DFT results

| Crystal | Symmetry | System | measured | Theory | Remark | V/N [Å^3/atom] |
|---|---|---|---|---|---|---|
| perite PbBiO2Cl | - | - | volume 19.49 Å³/atom (diffraction) | MACE-MPA-0 (machine-learned potential) | - | 20.6 |
| Hf2ZrTiN4 | P2/m, #10 | - | - | PET-OMat-S (machine-learned potential) | - | 11.4 |
| Sr2HfPbO6 | I4/m | - | - | PBE | - | 14.6 |
| TiSiC2 | P3m1 | - | - | PBEsol | - | 11.6 |
| BaCaHfTiO6 | I-4, #82 | under 5 GPa | - | PET-OMAD-S+D3(BJ) (machine-learned potential) | - | 12.1 |
| BiInN2 | P4/mmm | - | - | PBEsol | - | 15.2 |
| B2 CoFe | Pm-3m | - | volume 11.66 Å³/atom (diffraction) | PBEsol | - | 11.0 |
| RuNi2Ge6 | P-3m1, #164 | - | - | PBEsol | - | 15.7 |
| TaNbRu6 | P4/mmm | - | - | r²SCAN | - | 14.6 |
| rock-salt NaCl | Fm-3m, #225 | - | volume 21.99 Å³/atom (293 K, diffraction) | revPBE | - | 24.9 |
| CoAgCu6 | P4/mmm | - | - | PBE | - | 12.5 |
| NaTl-type LiAl | - | - | - | LDA | - | 15.2 |
| KLaRu2O6 | I-42m, #121 | (001) biaxial strain, ε = +1.5% | - | PBEsol | doubtful | 11.9 |
| Nb2PtPdSi2 | Pmn21, #31 | - | - | PBEsol | - | 14.9 |
| BaSi2 | P6/mmm | at 1.5 GPa | BaSi2 (P6/mmm) at ambient pressure: volume 26.87 Å³/atom (diffraction) | SevenNet-0 (machine-learned potential) | - | 24.9 |
| CdZn3Te4 | P3m1 | +1% uniaxial strain along [0001] | - | PBE+D4 | - | 29.9 |
| Ni3Ag3Sn2 | P4mm, #99 | under 2 GPa | - | PBEsol | - | 15.0 |
| PtPdNi2Si4 | Pm, #6 | (100) biaxial strain, ε = +2% | - | PBE | - | 14.0 |
| Na2TaNO6 | R32 | - | - | PET-OMat-S+D3(BJ) (machine-learned potential) | - | 14.3 |
| Mo2Ru2CP3 | P3m1, #156 | (0001) biaxial strain, ε = +0.75% | - | r²SCAN | - | 13.3 |
| Pb3Sn2Se2Te3 | I4mm, #107 | +3% [110] uniaxial strain | - | PET-MAD-S 1.6 (machine-learned potential) | - | 33.2 |
| LaLuO3 | R-3c, #167 | under 4 GPa | - | PBEsol | - | 14.1 |
| vacancy-ordered double perovskite Rb2PtBr6 | - | - | - | PBEsol | - | 31.1 |
| GaAlN2 | Pmc21 | - | - | PBEsol | - | 10.9 |